First-principles data

DFT-r2SCAN run on rock-salt ZrN in Fm-3m finished: V/N = 12 Å3/atom [measured: volume 11.99 Å³/atom (diffraction)]
PBE+D3(BJ) run on silver gallium bromide (AgGaBr4) in C2/m finished: V/N = 27 Å3/atom
DFT-PBE run on GaAlNP in Pmm2, substitutional S on the P site, 1 in 8 finished: density of states N(E) averaged over approximately EF ± 0.4 eV = 0.071 states/eV per atom
HSE06@PBE run on zinc-blende CdTe (110), 9.1 Å film finished: calculated electronic band gap = 2.2 eV [measured: bulk CdTe (zincblende, F-43m): band gap 1.49 eV (298 K, direct)]
PET-MAD-S 1.6 (machine-learned potential) run on Pt3Hg intermetallic in Pm-3m, (111)-oriented surface, 4.6 Å film finished: E_surf = 1.2 J/m^2
DFT-r2SCAN run on Co2Ni3Si10 in Immm finished: V/N = 13 Å3/atom
MACE-MPA-0 (machine-learned potential) run on ScInSiGeO7 in P1 (remark: doubtful: the cell and its end members may not have kept one structure) finished: mixing energy relative to ScInSi2O7 and ScInGe2O7 in the C2 structure = 4.543 meV per atom
SCAN run on Rb2CaSnCl5Br in Amm2 finished: directionally averaged hole effective mass (harmonic mean) = 0.447 m₀
rigid-ion Morse (force field) run on SnSiO4 (010) in Cmmm, 6.5 Å film finished: E_surf = 1.8 J/m^2
DFT-r2SCAN run on RbCu4S3 in P4/mmm, P substituting for S (8-fold site), 1 in 12 (remark: doubtful: it includes the strain energy of another functional's geometry) finished: substitutional energy = 0.1 eV
DFT (LDA) run on Mn2Au5 intermetallic in C2/m, (100)-oriented surface, 9.0 Å film finished: net magnetization = 1.2 Bohr magnetons per atom
PBE0@PBE run on perovskite-type RbNbO3 in Amm2 finished: calculated largest energy gap near the Fermi level = 4.903 eV, calculated occupied-unoccupied gap = 4.903 eV
DFT-PBE run on InGaAl2O6 in R3, Sn substituting for Ga, 1 in 4 (remark: doubtful) finished: M_tot per cell = 0.477 μB, maximum spin magnetic moment on a single atom = 0.139 μB
DFT-PBE run on SiGe in P-3m1, substitutional Pb on the Ge site (next to 4 Si), 1 in 16 finished: substitutional energy = 1.3 eV
DFT-PBE run on Sn4GeSi3 in Pmm2 finished: Voigt–Reuss–Hill shear modulus = 30.76 GPa, E_Hill = 76.94 GPa, νH = 0.251, estimated Vickers hardness (empirical correlation) = 4.645 GPa
DFT-PBE run on yttrium gallium tin arsenide (Y2GaSn2As) in Amm2 finished: calculated electronic band gap = 0.0 eV